First-principles data

Within HSE06@PBE, a 2D sheet of MoSe3TeW (uniaxially strained in-plane by -0.75%, normal to a shortest lattice vector) is found to have a calculated minimum direct band gap of 1.828 eV.
Within GGA-PBE, ordered Zr0.25Ti0.75O2 in C2/m ((001) plane strained biaxially by -1%) is found to have a calculated minimum direct band gap of 2.049 eV.
Within PBE0@PBE, SnMgO2 in P21/m (-0.5% biaxial strain in the (001) plane) is found to have a calculated minimum direct band gap of 3.846 eV.
BaO3Ti in Amm2 (uniaxial strain ε = -2.4% along [100]) was studied in GW (G₀W₀@PBE), where its calculated minimum direct band gap equals 4.964 eV. In experiments on unstrained BaO3Ti (tetragonal, P4mm), the smallest direct gap is 3.13 eV (single crystal, 298 K, from k^2 extrapolation, optical absorption edge).
Within B3LYP, BiNaO3 in R3c is found to have a calculated minimum direct band gap of 1.980 eV.
CuGaBr4 in P2/m was studied in HSE06, where its calculated minimum direct band gap equals 1.669 eV.
A 2D sheet of Cl3Y was studied in HSE06@PBE, where its calculated minimum direct band gap equals 6.754 eV.
LiNbO3-type O3SnZn was studied in r²SCAN, where its calculated minimum direct band gap equals 1.999 eV. Experimentally, it has a band gap of 3.4 eV.
ordered In0.5Ga0.5Te in P-6m2 was studied in PBE+D3(BJ) (remark: doubtful: the gap is so narrow that the bands may be crossed or inverted), where its calculated minimum direct band gap equals 0.289 eV.
ordered Mo0.25W0.75S2 in R3m was studied in HSE06, where its calculated minimum direct band gap equals 2.178 eV. In experiments on Mo0.25W0.75S2 (alloy, P63/mmc), the band gap is 2.27 eV (1 layer, 300 K, scanning tunnelling spectroscopy).
Al6P5As in Cm (on the lattice of Ga6P5As) was studied in r2SCAN+D3(BJ), where its calculated minimum direct band gap equals 2.195 eV.
Within HSE06, C in Fd-3m is found to have a calculated minimum direct band gap of 7.019 eV. In experiments on it, the smallest direct gap is 7.3 eV (diamond, 298 K).
MgTe3Zn2 in P-4m2 was studied in GLLB-SC, where its calculated minimum direct band gap equals 2.557 eV.
BaCaO6Zr2 in P4/mmm was studied in HSE06@PBE, where its calculated minimum direct band gap equals 5.481 eV.
Pb3ZrSn2O9 in P4mm (on the lattice of Pb3ZrTi2O9) was studied in HSE06, where its calculated minimum direct band gap equals 3.993 eV.
O5S2Ti2Y2 in I4/mmm (at p = 12 GPa) was studied in HSEsol, where its calculated minimum direct band gap equals 1.759 eV. When O5S2Ti2Y2 (I4/mmm) at ambient pressure is measured, the band gap is 1.9 eV.
Within GGA-PBE, LiNbO6RbTa in R3 (fixed KLiTaNbO6 cell) is found to have a calculated minimum direct band gap of 2.556 eV.
zinc-blende AlAs ((001) biaxial strain, ε_∥ = +1%, ε_⊥ = 0) was studied in HSE06@PBE, where its calculated minimum direct band gap equals 2.333 eV. In the lab, unstrained AlAs (F-43m) shows a smallest direct gap of 3.02 eV (at room temperature).
GeS2O6 in P21/c was studied in GGA-PBEsol, where its calculated minimum direct band gap equals 3.248 eV.
W3MoSe8 in Imm2 (+1% biaxial strain in the (001) plane) was studied in GFN1-xTB (tight binding), where its calculated minimum direct band gap equals 1.554 eV.
Al2GaInO6 in R3 was studied in PBE0@PBE, where its calculated minimum direct band gap equals 5.535 eV.
Within PBE0, InS2Se2Ta in Pm ((100) biaxial strain, ε_∥ = +1%, ε_⊥ = 0) is found to have a calculated minimum direct band gap of 1.598 eV.
Br3Cs2I3Zr in R3m ((0001) biaxial strain, ε_∥ = +3%, ε_⊥ = 0) was studied in HSE06@PBE, where its calculated minimum direct band gap equals 3.425 eV.
Within GGA-PBE, Cs2PtI6 in Fm-3m is found to have a calculated minimum direct band gap of 0.687 eV. Experimentally, it has an optical gap of 1.3 eV (powder, UV-vis-NIR with integrating sphere).